Calculated properties

At the PBEsol level, CaHfSb in P4/nmm, no. 129 (remark: doubtful) shows a Drude plasma energy (along c) of 0.941 eV and a resistivity times mean free path, ρλ (along c) of 316.5 10⁻¹⁶ Ω m².
As measured, CoPdO2 (R-3m) has a plasma energy of 0.285 eV (along c, at room temperature, from a fit to reflectance spectra, on a single crystal). According to r2SCAN, palladium cobaltate (CoPdO2) in R-3m, no. 166 (constrained to the RhPdO2 lattice) (remark: doubtful: two programs disagree under PBEsol) has a Drude plasma energy (along c) of 0.386 eV and a resistivity times mean free path, ρλ (along c) of 1630 10⁻¹⁶ Ω m².
At the PBEsol level, La3Ga in I4/mmm (remark: doubtful) shows a Drude plasma energy (along c) of 4.366 eV.
According to r2SCAN, TiCuAl in P4/nmm, no. 129 (remark: doubtful) has a Drude plasma energy (along c) of 3.509 eV.
According to PBEsol, SrSi2 in P63/mmc (remark: doubtful) has a Drude plasma energy (along c) of 3.618 eV.
According to r2SCAN, strontium monosilicide (SrSi) in R-3m, no. 166 (remark: doubtful) has a Drude plasma energy (along c) of 1.436 eV.
At the PBEsol level, LaHf2Zn in P4/mmm, no. 123 (remark: doubtful) shows a Drude plasma energy (along c) of 2.923 eV.
According to PBEsol, Hf2NbZn in P4/mmm (remark: doubtful) has a Drude plasma energy (along c) of 4.023 eV.
At the PBEsol level, NbIrNiZn in I-4m2, no. 119 (remark: doubtful) shows a Drude plasma energy (along c) of 1.413 eV.
At the PBEsol level, BaRh2Zn in R-3m, no. 166 (remark: doubtful) shows a Drude plasma energy (along c) of 1.214 eV.
According to PBEsol, ScTiRh in P4/nmm, no. 129 (constrained to the ScTiCu lattice) (remark: doubtful: two programs disagree under PBEsol) has a Drude plasma energy (along c) of 2.936 eV and a resistivity times mean free path, ρλ (along c) of 10.89 10⁻¹⁶ Ω m².
According to r2SCAN, BaPdNiAl in R3m, no. 160 (remark: doubtful) has a Drude plasma energy (along c) of 2.142 eV.
According to r2SCAN, In2GaTe3 in P-3m1, no. 164 (ε_biax = +2% in the (0001) plane, all other strains zero) (remark: doubtful) has a Drude plasma energy (along c) of 4.732 eV and an energy relative to the unstrained cell of 6.861 meV/atom.
According to PBEsol, Mo3RhPt2 in P4/mmm (on the lattice of Ta3RhPt2) (remark: doubtful) has a Drude plasma energy (along c) of 4.056 eV.
At the PBEsol level, BaCaIr2N2 in P-4m2, no. 115 (remark: doubtful: two programs disagree under PBEsol) shows a Drude plasma energy (along c) of 1.563 eV and a resistivity times mean free path, ρλ (along c) of 89.53 10⁻¹⁶ Ω m².
According to PBEsol, Ti3HfCu2 in P4/mmm, no. 123 has a Drude plasma energy (along c) of 2.778 eV, a resistivity times mean free path, ρλ (mean over directions) of 12.40 10⁻¹⁶ Ω m², a resistivity times mean free path, ρλ (in the basal plane) of 10.47 10⁻¹⁶ Ω m², a resistivity times mean free path, ρλ (along c) of 19.66 10⁻¹⁶ Ω m², a Poisson's ratio (Hill average) of 0.333 and a longitudinal speed of sound in a polycrystal of 4.945 km/s.
According to r2SCAN, BaCaZn2Ag2 in P-3m1, no. 164 (remark: doubtful) has a Drude plasma energy (along c) of 2.334 eV and a resistivity times mean free path, ρλ (along c) of 38.77 10⁻¹⁶ Ω m².
At the r2SCAN level, La2AuCuGe2 in P-6m2, no. 187 (remark: doubtful: two programs disagree under PBEsol) shows a Drude plasma energy (along c) of 0.719 eV.
At the PBEsol level, Ti2IrN in R-3m (remark: doubtful) shows a Drude plasma energy (along c) of 3.251 eV.
At the r2SCAN level, RhSn in P63/mmc, no. 194 (remark: doubtful) shows a Drude plasma energy (along c) of 4.229 eV and a resistivity times mean free path, ρλ (along c) of 22.95 10⁻¹⁶ Ω m².
At the PBEsol level, SrAu2Ga in R-3m, no. 166 (remark: doubtful: two programs disagree under PBEsol) shows a Drude plasma energy (along c) of 3.089 eV and a resistivity times mean free path, ρλ (along c) of 39.47 10⁻¹⁶ Ω m².
According to r2SCAN, IrAu2 in I4/mmm has a Drude plasma energy (along c) of 5.158 eV, a resistivity times mean free path, ρλ (mean over directions) of 8.704 10⁻¹⁶ Ω m², a resistivity times mean free path, ρλ (in the basal plane) of 7.542 10⁻¹⁶ Ω m² and a resistivity times mean free path, ρλ (along c) of 12.58 10⁻¹⁶ Ω m².
At the r2SCAN level, AgZr2Au3 in P4/mmm (remark: doubtful) shows a Drude plasma energy (along c) of 4.708 eV.
According to PBEsol, Hf2CTe in R-3m, no. 166 (remark: doubtful) has a Drude plasma energy (along c) of 1.917 eV, a resistivity times mean free path, ρλ (mean over directions) of 23.09 10⁻¹⁶ Ω m² and a resistivity times mean free path, ρλ (along c) of 54.42 10⁻¹⁶ Ω m².